Calculated properties

According to r2SCAN+SOC, LaPb (001) [I41/amd] (22.1 Å thick) has a WF of 2.8 eV.
According to GGA-PBEsol, Ni8V (101) [I4/mmm] (9.4 Å thick) has a net magnetic moment μ of 0.2 μ_B/atom.
According to HSE06 hybrid DFT, C2N3Zr5 (110) [I4/mmm] (6.9 Å thick) (remark: doubtful: it includes the strain energy of another functional's geometry) has a surface energy per unit area of 1.6 J m-2.
At the DFT-LDA level, BaCu2Te2 (010) [Pnma] (4.4 Å thick) shows an EA of 2.6 eV.
At the PET-OMAD-S (machine-learned potential) level, Cu2Hf4Ti3Zr3 [R-3m] shows a formation energy of 0.1 eV atom⁻¹.
According to r2SCAN meta-GGA, a (010) thin film of Al2Ge2Sr3 (around 7 Å in thickness) has an electronic DOS in a window of about ±0.2 eV centered on the Fermi energy of 0.563 states/eV per atom.
According to r2SCAN+rVV10, the Cu_Ru defect in Ge2RuV5 [P-4m2] (1 of 4 replaced) has a substitutional energy of 2.1 eV.
At the r2SCAN meta-GGA level, the (100) surface of Hf2Ge [I4/mcm] (6.5 Å film) shows a WF of 3.0 eV.
At the r2SCAN+D3(BJ)-ATM level, Pt substituting for Au in Au2Sn3 [R-3c] (1 in 12) shows an electronic DOS in a window of about ±0.4 eV centered on the Fermi energy of 0.414 states/eV per atom.
At the r2SCAN meta-GGA level, the V_Mn⁰ defect in AlFeMnRu [R3m] (32-atom simulation cell) (remark: doubtful) shows an electronic DOS in a window of about ±0.4 eV centered on the Fermi energy of 0.659 states/eV per atom, a DOS spin polarization near EF of -10.30 %, a total spin magnetic moment of the cell of 1.251 μB and a largest local spin magnetic moment μ_spin of 3.043 μB.
According to rVV10, a sheet of Pd5BiSe2 [I4/mmm] (1 layer) has a WF of 4.8 eV.
According to MACE-MPA-0 (machine-learned potential), Ba3GeO [Pnma] has a volume per atom of 32 Å^3/atom.
According to DFT-LDA, Mg2SiSnSr (100) [I4mm] (4.6 Å thick) has an electronic DOS in a window of about ±0.2 eV centered on the Fermi energy of 0.317 states/eV per atom.
At the HSE06 hybrid DFT level, the Ag_Cu defect in Ba2CuPPd6 [R-3m] (1 of 4 replaced) shows a substitutional energy of 0.6 eV.
At the HSE06 hybrid DFT level, MgO8S2Sr [R-3] shows a calculated maximum gap around the Fermi energy of 8.110 eV and a calculated gap between the highest occupied and lowest unoccupied levels of 8.110 eV.
At the r2SCAN meta-GGA level, IrMn5 (10-10) [P-62m] (3.8 Å thick) (remark: doubtful) shows a WF of 3.8 eV.
At the r2SCAN meta-GGA level, CGe15 [P1] shows an a-axis length of 3.923 Å, a unit-cell edge length b of 8.754 Å and a c-axis length of 10.38 Å.
According to GGA-PBEsol, CuLaNi3 [Imma] has an electronic DOS in a window of about ±0.4 eV centered on the Fermi energy of 0.878 states/eV per atom.
According to GGA-PBEsol, V4Ni2P3 [Amm2] has a min. optical phonon freq. at Γ (imag. as negative) of 148.5 cm-1.
According to HSE06 hybrid DFT, Ba3FeNbO9Ta [P3m1] has a largest local spin magnetic moment μ_spin of 3.630 μB.
Experiment gives undoped CdS (sphalerite, F-43m) a band gap of 2.42 eV (298 K). At the DD-RSH-CAM level, the W_Cd defect in zinc-blende cadmium sulphide (1 of 16 replaced) (remark: doubtful: the run may have ended in a false, metastable or unconverged electronic or spin state) shows a calculated maximum gap around the Fermi energy of 2.087 eV, a calculated gap between the highest occupied and lowest unoccupied levels of 0.000 eV, a total spin magnetic moment of the cell of 0.250 μB and a largest local spin magnetic moment μ_spin of 0.210 μB.
According to PET-OMAD-S (machine-learned potential), CaCuY2 [P4/mmm] (remark: without LO-TO splitting) has a top zone-centre optical mode of 149 cm-1.
At the PET-OMAD-S (machine-learned potential) level, P2ScZr [R-3m] shows a min. optical phonon freq. at Γ (imag. as negative) of 181.0 cm-1.
According to PET-OMat-S (machine-learned potential), the B_As⁰ defect (site 3 of 3) in As3B5PSb [R3m] (40-atom supercell, elemental reference states) has a formation energy of 2.0 eV.
As measured, MnP2Rb2S6 (P21/c) has a volume of 25.81 Å³/atom (293 K, diffraction). At the HSE06 hybrid DFT level, MnP2Rb2S6 [P21/c] shows a volume per atom of 27 Å^3/atom.
At the r2SCAN+rVV10 level, the N_O defect in antiperovskite Ba3OSn [Pm-3m] (1 of 8 replaced) (remark: doubtful) shows a substitutional energy of 4.1 eV.
According to GGA-PBEsol, the V_Sb⁰ defect (site 2 of 4) in Sb4SeTe5 [Imm2] (30-atom supercell, elemental reference states) has a formation energy of -0.4 eV.
According to DFT-LDA, a (100) thin film of C4MoW3 (approximately 7 Å in thickness, {11-20}-oriented in the parent hexagonal frame, chromium in place of the outermost molybdenum) (remark: doubtful) has a largest local spin magnetic moment μ_spin of 0.000 μB.
At the r2SCAN+SOC level, Ba4InMg (110) [P4/mmm] (12.0 Å thick) shows a calculated energy gap of 0.0 eV.
According to r2SCAN+D3(BJ)-ATM+SOC, a neutral Hf vacancy (14-fold site) in Hf6PtIn2 [P-62m] (27-atom cell, from the pure elements) (remark: doubtful: it includes the strain energy of another functional's geometry) has a formation energy of 3.1 eV.
According to HISS, the (001) surface of IrAsTe [P213] (15.4 Å film) has a calculated energy gap of 1.2 eV.
According to GGA-PBEsol, Ca2ZrPbO6 [R3] has an elastic modulus C44 of 63.05 GPa, a VRH Poisson's ratio of 0.303, a longitudinal acoustic velocity (polycrystalline average) of 6.130 km s⁻¹, a S-wave velocity of the polycrystalline material of 3.258 km s⁻¹ and a θD from the mean sound velocity of 454.7 K.